Task: estimate the r²SCAN result for ordered K0.5Rb2.5AgBr2 in C2/m, monoclinic.
Answer: B0 12 GPa

Q: What does PET-OMat-S (machine-learned potential) give for Ti6AlGa2N3 in C2/c, monoclinic?
A: The B0 is 138 GPa.

Q: What does PET-OMat-S (machine-learned potential) give for Zr4Ga2S in C2/m, monoclinic?
A: The B0 is 115 GPa.

Q: What does SevenNet-0 (machine-learned potential) give for BaLiZnAl in R3m, rhombohedral?
A: The B0 is 34 GPa.

Task: estimate the PET-OMat-S (machine-learned potential) result for V3MnGa2C2 in P-3m1, trigonal (17% unlike-species pairs, P-3m1 ordering).
Answer: B0 159 GPa

Experimentally, CrB2 (P6/mmm) has a bulk modulus of 228 GPa.
Q: What does LDA give for AlB2-type chromium diboride in P6/mmm, hexagonal?
A: The B0 is 324 GPa.

Task: estimate the GGA-PBEsol result for La3Pt7Pd2 in R-3m, rhombohedral.
Answer: B0 171 GPa

Q: What does GGA-PBEsol give for W2VO6 in P4_2/mnm, tetragonal (remark: doubtful)?
A: The B0 is 278 GPa.

Q: What does SevenNet-0 (machine-learned potential) give for TaRu3O8 in R-3, rhombohedral?
A: The B0 is 250 GPa.

Task: estimate the GGA-PBEsol result for Cu7Cd in Fm-3m (on the lattice of Cu7In).
Answer: B0 139 GPa

Q: What does MACE-MPA-0 (machine-learned potential) give for Ga2Al4P3As3 in P3m1, trigonal?
A: The B0 is 84 GPa.

Q: What does r²SCAN give for BaPbO2 in P4/mmm, tetragonal (in the unit cell of BaCaO2)?
A: The B0 is 120 GPa.

Task: estimate the r2SCAN+rVV10 result for tin(II) bromide (SnBr2) in P-3m1, trigonal (in the unit cell of GeBr2).
Answer: B0 38 GPa

Task: estimate the GGA-PBEsol result for Hf3RhFe2Al3 in P-62m, hexagonal.
Answer: B0 163 GPa

Task: estimate the PET-OMat-S (machine-learned potential) result for Ta3W2Ru in Cmmm.
Answer: B0 246 GPa

Q: What does MEAM (force field) give for Mo3Pt5 in Cmmm, orthorhombic (remark: doubtful: it relaxed to a cell whose proportions differ from the given one's by over 8%)?
A: The B0 is 259 GPa.

Task: estimate the MACE-MPA-0 (machine-learned potential) result for CsGeSbI6 in P312, trigonal.
Answer: B0 8 GPa

Q: What does HSE give for Y4Zn2Al in R-3m, rhombohedral?
A: The B0 is 49 GPa.

Q: What does GGA-PBEsol give for Au3Cu2 in R-3m (on the lattice of Pd3Cu2)?
A: The B0 is 304 GPa.

Task: estimate the PET-OMat-S (machine-learned potential) result for CdBeSSe in R3m, rhombohedral.
Answer: B0 58 GPa

Q: What does SevenNet-0 (machine-learned potential) give for ordered Mg0.5Zn0.25Cd0.25O in P1, triclinic (ordered variant in P1)?
A: The B0 is 147 GPa.

Task: estimate the PET-OMat-S (machine-learned potential) result for Zr4Mo3 in C2/m.
Answer: B0 126 GPa

Q: What does SevenNet-l3i5+D3(BJ) (machine-learned potential) give for Rb2LaInO4 in P2/m, monoclinic (in the unit cell of Rb2LaYO4)?
A: The B0 is 63 GPa.

Q: What does PET-OMAD-S (machine-learned potential) give for Ta2Nb2CN in P3m1, trigonal?
A: The B0 is 227 GPa.